Calculated properties

Within PBE, Sr2TiNbO6 in P4/mmm (-1% biaxial strain in the (001) plane) is found to have an a-axis lattice constant of 3.964 angstrom, a c lattice constant of 8.059 angstrom, a density ρ of 5.402 g/cm³, a nearest-neighbor distance averaged over all atoms of 2.137 angstrom, a shortest Sr–X distance (X in the first shell) of 2.732 angstrom and a longest Sr–X distance (X = first-shell neighbor) of 2.923 angstrom.

Within r2SCAN, AuTe2I in #51 (+1.5% [001] uniaxial strain) is found to have a longest Au–X distance (X = first-shell neighbor) of 2.714 angstrom and an average strain perpendicular to the loading direction of -0.535 %.

Within PBE, TaNbMoP3 in #146 is found to have a density ρ of 8.271 g/cm³, a nearest-neighbor distance averaged over all atoms of 2.509 angstrom, an a-axis lattice constant of 5.720 angstrom, a c lattice constant of 9.836 angstrom and an average Nb-site bond length (6 nearest neighbors) of 2.519 angstrom.

palladium disulfide (PdS2) in #61 ((010) biaxial strain, ε∥ = +1.6%, ε⊥ = 0) was studied in PBE+D3(BJ), where its density of states N(E) averaged over approximately EF ± 0.4 eV equals 0.191 states/eV per atom, its energy difference ΔE with respect to the unstrained lattice equals 4.102 meV/atom and its average in-plane stress (σxx + σyy)/2 (tensile > 0) equals 2.303 GPa.

Cd6S3SeTe2 in #156 was studied in PBEsol, where its volume per atom equals 27.9 Å³ per atom.

Within AM05, ThCu2Si2 in #139 is found to have a density of states N(E) averaged over approximately EF ± 0.2 eV of 0.280 states/eV per atom.

Within SevenNet-l3i5 (machine-learned potential), R-Nb2O5 in C2/m (+0.5% uniaxial strain along [010]) is found to have a volume per atom of 14.7 Å³ per atom. Experiment gives unstrained Nb2O5 (C2/m) a volume of 14.64 Å³/atom (diffraction).

Lu3AsSe3 in #160 was studied in PET-OMat-S (machine-learned potential), where its E_f equals -1.47 eV atom⁻¹.

Within PBEsol, Ba2NbSnO6 in #123 (at 5 GPa) (remark: doubtful) is found to have a density of states N(E) averaged over approximately EF ± 0.2 eV of 0.252 states/eV per atom.

Within PBE, Ba2MnHgS4 in #123 is found to have a volume per atom of 30.1 Å³ per atom.

Within PBE, Cu2InGaO4 in #58 (biaxially strained by -1% in the (100) plane) is found to have a volume per atom of 12.7 Å³ per atom.

Within PET-OMat-S (machine-learned potential), NiAgSe2S2 in #10 is found to have an E_f of -0.12 eV atom⁻¹.